Simulation summary

When B4Nb2ScV (P1, triclinic) is calculated with r²SCAN+rVV10, the near-Fermi-level density of states (DOS, window half-width ≈ 0.4 eV) is 0.418 states/eV per atom and the energy per atom referenced to the Amm2 atomic arrangement is -18.51 meV/atom.
We ran DFT (PBEsol) on Br3CuNa2 (P-3m1, trigonal) (remark: doubtful: the cell is unstable against strain in DFT) and found that its elastic tensor component C11 is 33.52 GPa, its elastic tensor component C12 is 40.52 GPa, its elastic tensor component C13 is 22.61 GPa, its elastic tensor component C33 is 47.10 GPa and its elastic tensor component C44 is 12.19 GPa.
When ZrTiGe2 (Pmn21) is calculated with r2SCAN meta-GGA, the near-Fermi-level density of states (DOS, window half-width ≈ 0.2 eV) is 0.268 states/eV per atom.
We ran HSE06@PBE on Pb2SSe (R-3m) and found that its theoretical minimum direct energy gap is 0.590 eV. As measured, PbS0.5Se0.5 (alloy, Fm-3m) has a band gap of 0.33 eV (300 K).
When ordered CoGe0.4Si0.6 (P4/mmm, tetragonal) (at 4 GPa) is calculated with DFT (PBEsol), the atomic volume is 10.8 Å^3/atom.
When HfVN2 (P4/mmm) is calculated with DFT (PBEsol) (remark: without LO-TO splitting), the top zone-centre optical mode is 577 cm-1.
When ordered Zr0.5Hf0.5Si (Pmmn, orthorhombic) is calculated with DFT-LDA, the near-Fermi-level density of states (DOS, window half-width ≈ 0.2 eV) is 0.402 states/eV per atom.
When Pt3NiGe2Si2 (Pm) is calculated with DFT (PBEsol), the near-Fermi-level density of states (DOS, window half-width ≈ 0.2 eV) is 0.302 states/eV per atom.
When CrGeTe3 (R-3, rhombohedral) ((0001) plane strained biaxially by +2%) is calculated with PBE+D3(BJ), the magnetic moment per atom is 0.60 μB per atom. When CrGeTe3 (R-3) is measured, the net moment is 0.6 μB/atom (roughly, at 2 K, by SQUID magnetometry, on a single crystal).
When δ′-NbN (P63/mmc) is calculated with DFT (PBEsol), the atomic volume is 10.4 Å^3/atom. In the lab, it shows a volume of 10.55 Å³/atom (diffraction).
We ran GFN1-xTB (tight binding) on GeSi11 (Pmm2, orthorhombic) and found that its theoretical minimum direct energy gap is 0.531 eV.
When Au8Ca3 (Im-3m, cubic) (at 6 GPa) is calculated with SCAN, the theoretical band-gap energy is 0.00 eV.
We ran DFT (PBE) on HfNbSi4 (F222) and found that its near-Fermi-level density of states (DOS, window half-width ≈ 0.2 eV) is 0.228 states/eV per atom.
When AsNb (I41md, tetragonal) ((001) plane strained biaxially by +2.4%) is calculated with DFT (PBE), the strain-induced change in total energy is 16.84 meV/atom and the ⟨σ_∥⟩ (tension positive) is 6.662 GPa.
When AsFSr2 (P4/mmm, tetragonal) is calculated with SevenNet-l3i5 (machine-learned potential), the bulk modulus B is 41 GPa.
We ran DFT-LDA on NiPS3 (C2/m) (-0.5% uniaxial strain along [100]) and found that its largest atomic spin magnetic moment is 0.886 μB. Measurements on unstrained NiPS3 (monoclinic layered honeycomb, C2/m) find an ordered moment of 1.05 μB (for Ni, quoted from earlier experiment).
When CoFeSn2 (P6/mmm, hexagonal) ((0001) plane strained biaxially by +3.6%) is calculated with DFT (PBE), the lattice strain perpendicular to the (0001) planes is -1.669 %.
We ran MACE-MPA-0 (machine-learned potential) on Na2SrGeS4 (I-42m) (+1.5% uniaxial strain along [001]) and found that its strain-induced change in total energy is 0.806 meV/atom and its uniaxial normal stress (compression negative) is 0.696 GPa.
We ran DFT-LDA on Si3TiV4 (I4/mcm, tetragonal) ((001) plane strained biaxially by +2.4%) (remark: doubtful: the average over energy may be far from the value at the Fermi level itself, and can even change the other way) and found that its near-Fermi-level density of states (DOS, window half-width ≈ 0.4 eV) is 0.787 states/eV per atom.
We ran r²SCAN+SOC on rocksalt InN and found that its theoretical minimum direct energy gap is 1.272 eV. In the lab, InN (P63mc) shows a band gap of 0.7 eV (approximate).
We ran DFT (PBE) on NbO6Sr2Ti (P4/mmm, tetragonal) ((100) biaxial strain, ε_∥ = +1.6%, ε_⊥ = 0) and found that its average nearest-neighbour interatomic distance is 2.165 angstrom, its d_min(Ti–first shell) is 2.003 angstrom and its distance from Ti to its farthest first-shell neighbor is 2.035 angstrom.
When F6GeInNa (F-43m, cubic) is calculated with PET-MAD-S 1.6 (machine-learned potential), the atomic volume is 15.8 Å^3/atom.
When Pt5Ni3Ge2Si6 (Pm) (+2.4% uniaxial strain along [100]) is calculated with DFT (PBE), the theoretical band-gap energy is 0.00 eV.
We ran DFT (PBEsol) on NbMo (Cmmm) (+3% biaxial strain in the (100) plane, other dimensions held) (remark: without LO-TO splitting) and found that its top zone-centre optical mode is 215 cm-1.